We ran DFT (r2SCAN) on InGeTaO6 [P42nm] and found that its atomic volume is 11.2 A^3/atom. When the lead copper selenide Pb5Cu2Se6 [R-3m] is calculated with HSEsol, the atomic volume is 25.3 A^3/atom. When Lu3ZrN4 [Cmmm] is calculated with DFT (r2SCAN), the atomic volume is 12.8 A^3/atom. When the vanadium nickel boride V3NiB5 [Cmcm] is calculated with DFT (r2SCAN), the atomic volume is 8.3 A^3/atom. Experiment gives HfO2 (P21/c) a volume of 11.53 Å³/atom (diffraction). We ran PBE0 on monoclinic HfO2 [P21/c] and found that its atomic volume is 11.6 A^3/atom. Experimentally, CsNdO2 (P63/mmc) has a volume of 20.03 Å³/atom (diffraction). When CsNdO2 [P63/mmc] is calculated with DFT (r2SCAN), the atomic volume is 20.2 A^3/atom. When the potassium sodium beryllium phosphide K2Na2BeP2 [C2/m] is calculated with DFT (r2SCAN), the atomic volume is 28.4 A^3/atom. We ran DFT (r2SCAN) on the thallium nickel oxide TlNi4O8 [I4/m] and found that its atomic volume is 10.0 A^3/atom. We ran DFT (r2SCAN) on the titanium rhenium oxide Ti3ReO8 [P2/m] and found that its atomic volume is 10.6 A^3/atom. As measured, V2O5 (Pmmn) has a volume of 12.80 Å³/atom (292 K, diffraction). We ran r²SCAN+U+rVV10 on V2O5 [P21/m] (no spin) and found that its atomic volume is 12.9 A^3/atom. When the niobium gallium germanide Nb12GaGe3 [Fm-3] is calculated with DFT (r2SCAN), the atomic volume is 17.1 A^3/atom. In the lab, BaMnO4 (Pnma) shows a volume of 15.10 Å³/atom (diffraction). When barite-type BaMnO4 is calculated with DFT (r2SCAN), the atomic volume is 15.2 A^3/atom. When TlPbMn2SeBr5 [Amm2] is calculated with r²SCAN+U+rVV10, the atomic volume is 27.7 A^3/atom. Experiment gives SiAs2 (Pa-3) a volume of 18.21 Å³/atom (diffraction). When orthorhombic SiAs2 [Pbam] is calculated with DFT (r2SCAN), the atomic volume is 24.7 A^3/atom. When the calcium yttrium scandium nitride Ca4YScN4 [P-3m1] is calculated with DFT (r2SCAN), the atomic volume is 18.9 A^3/atom. In the lab, YAsO4 (I41/amd) shows a volume of 12.40 Å³/atom (diffraction). When YAsO4 [P2_1/c] is calculated with DFT (r2SCAN), the atomic volume is 12.4 A^3/atom. When FeCr3O6 [R3] is calculated with r²SCAN+U, the atomic volume is 9.8 A^3/atom. We ran DFT (r2SCAN) on RuOsIr4Zn2Ga4Ge4 [Pnn2] and found that its atomic volume is 15.0 A^3/atom. We ran DFT (r2SCAN) on the rubidium aluminum oxide Rb5AlO4 [Pnma] and found that its atomic volume is 22.0 A^3/atom. We ran DFT (r2SCAN) on intermetallic Zr2Nb7Pb [R-3m] and found that its atomic volume is 19.5 A^3/atom. When the thallium lutetium scandium telluride Tl2LuSc5Te10 [C2/m] is calculated with hybrid DFT (HSE06), the atomic volume is 33.4 A^3/atom. We ran r²SCAN+rVV10 on Y2TeI2 [R-3m] and found that its atomic volume is 34.1 A^3/atom. We ran r²SCAN+rVV10 on RbPrSiSe4 [P2_1] and found that its atomic volume is 29.6 A^3/atom. We ran r²SCAN+U on Na2PbNiO4 [P4122] and found that its atomic volume is 11.7 A^3/atom.